Calculated properties

| crystal | symmetry | case | method | remark | result | experimental value |
|---|---|---|---|---|---|---|
| cubic V₃TaN | Pm3̄m | - | DFT (PBEsol) | - | volume 12.4 Å³ per atom | - |
| anatase TiO₂ | - | - | DFT (r2SCAN) | - | lattice constant a 3.786 Å; lattice constant c 9.591 Å; density 3.858 g/cm³; mean distance to the nearest neighbour 1.937 Å; mean distance from Ti to its 6 nearest neighbours 1.954 Å | a = 3.78, c = 9.51 Å (anatase, 300 K), density = 3.9 g/cm³ (anatase) |
| SrPdCuGe2 | I-4m2 | at 12 GPa | DFT (PBEsol) | - | density of states within about 0.2 eV of the Fermi level 0.455 states/eV per atom | - |
| trigonal Au₃Ga₃S₃Te₂Se | P31m | - | rVV10 | - | bulk modulus 34 GPa | - |
| trigonal In₂Ga₃AlN₆ | P3m1 | - | GFN1-xTB (tight binding) | - | elastic constant C44 32.73 GPa; Poisson's ratio (Hill average) 0.304; Vickers hardness (empirical estimate) 6.143 GPa; longitudinal speed of sound in a polycrystal 5.188 km/s; transverse speed of sound in a polycrystal 2.752 km/s; elastic Debye temperature 378.4 K | - |
| tetragonal W₄Rh | I4/m | - | DFT (PBEsol) | - | volume 15.4 Å³ per atom | - |
| MoWPt10 | C2/m | - | EAM (force field) | - | volume 15.4 Å³ per atom | - |
| tetragonal YTaAs | I4/mmm | - | hybrid DFT (HSE06) | doubtful: the k-mesh, or the interpolation on it, may be too coarse | density of states within about 0.2 eV of the Fermi level 0.498 states/eV per atom | - |
| cubic HfTa₃CN₃ | Pm3̄m | - | DFT (r2SCAN) | - | formation energy -1.18 eV per atom | - |
| monoclinic Mg₂CdZnSe₄ | Cm | +1.6% equibiaxial strain in (001) | DFT (PBEsol) | - | volume 26.0 Å³ per atom | - |
| monoclinic BaMgYWO₆ | Cm | - | DFT (r2SCAN) | - | mean distance from the Ba site to its 5 nearest neighbours 2.662 Å | - |
| tetragonal Mg₂Mn₂Ti | I4/mmm | - | r²SCAN+SOC | doubtful | magnetic moment 1.11 μB per atom | - |
| MgCuZn2 | P4/mmm | - | PET-OMAD-S (machine-learned potential) | without LO-TO splitting | highest zone-center phonon 243 cm⁻¹ | - |
| monoclinic Cs₂Ga₂As₂O | C2/m | shear strain of +4.5% between the [100] and [010] directions | DFT (r2SCAN) | - | lowest optical phonon at the zone centre (negative if imaginary) 48.88 cm⁻¹ | - |
| orthorhombic TiNi | Pmma | in the unit cell of TiPd | r²SCAN+SOC | - | computed band gap 0.00 eV | unstrained TiNi (phase not stated): band gap = 0 eV (metallic, no gap) |
| tetragonal AgHg₂InS₄ | I4̄2m | - | SOGGA | - | elastic constant C44 22.70 GPa; Poisson's ratio (Hill average) 0.388; longitudinal speed of sound in a polycrystal 3.623 km/s; transverse speed of sound in a polycrystal 1.550 km/s; elastic Debye temperature 179.9 K | - |
| rhombohedral CsRb₂Na₃P₂ | R3̄m | - | r²SCANh | - | computed band gap 1.02 eV | - |
| monoclinic MgVAsO₂F₈ | Cm | in the unit cell of MgNbVO₂F₈ | r²SCAN+D3(BJ) | - | lowest optical phonon at the zone centre (negative if imaginary) 56.02 cm⁻¹ | - |
| Pt5Ge | C2/m | - | MACE-MPA-0 (machine-learned potential) | - | shear modulus (Hill average) 43.05 GPa; Young's modulus (Hill average) 121.1 GPa; Poisson's ratio (Hill average) 0.406; longitudinal speed of sound in a polycrystal 3.839 km/s; transverse speed of sound in a polycrystal 1.525 km/s; elastic Debye temperature 205.6 K | - |
| hexagonal HfAgIn | P6₃/mmc | - | r²SCAN+SOC | - | computed band gap 0.00 eV | - |
| cubic Li₃In | Fm3̄m | pressurized to 3 GPa | HSEsol | - | lowest optical phonon at the zone centre (negative if imaginary) 235.2 cm⁻¹ | - |
| tetragonal CaPt₃P | I4mm | - | DFT (PBEsol) | - | phonon-limited resistivity at 300 K 43.9 μΩ cm | - |
| hexagonal AuB₃ | P6̄m2 | in the unit cell of IrB₃ | DFT (r2SCAN) | - | resistivity from phonons at 300 K (in the basal plane) 10.45 μΩ cm; resistivity from phonons at 300 K (along c) 7.475 μΩ cm; electron-phonon coupling constant λ 0.171; electrons' mean free path at 300 K 32.13 nm | - |
| tetragonal Mo₂Rh | I4/mmm | - | DFT (r2SCAN) | - | density of states within about 0.2 eV of the Fermi level 0.448 states/eV per atom; mean Fermi velocity 6.680 10⁵ m/s; Drude plasma energy (mean over directions) 6.487 eV; Drude plasma energy (in the basal plane) 6.759 eV; Drude plasma energy (along c) 5.907 eV; resistivity times mean free path, ρλ (mean over directions) 9.476 10⁻¹⁶ Ω m² | - |
| monoclinic TiNb₃S₈ | C2/m | - | vdW-DF3-opt2 | - | formation energy -1.28 eV per atom | - |
| monoclinic GaNbO₄ | C2/m | - | M06 | - | computed smallest direct gap 6.279 eV | - |
| trigonal KTlHfF₆ | P312 | - | DFT (PBEsol) | - | elastic constant C33 15.52 GPa; elastic constant C44 6.69 GPa; Poisson's ratio (Hill average) 0.327; longitudinal speed of sound in a polycrystal 2.355 km/s; transverse speed of sound in a polycrystal 1.194 km/s; elastic Debye temperature 146.3 K | - |
| hexagonal AgTlTe | P6̄m2 | - | WC | doubtful: it includes the strain energy of another functional's geometry | energy relative to the Pnma structure 60.74 meV/atom | - |
| tetragonal NaInSnO₄ | I4̄ | - | DFT (r2SCAN) | - | volume 18.1 Å³ per atom | - |
| SnHg4Se4Te | I-4m2 | - | r²SCAN+SOC | doubtful: it includes the strain energy of another functional's geometry | formation energy -0.22 eV per atom | - |
| cubic ZrAuCuIn | F4̄3m | - | HSE03 | - | computed band gap 0.00 eV | - |
| monoclinic IrIn₂ | C2/m | - | HISS | - | volume 19.6 Å³ per atom | - |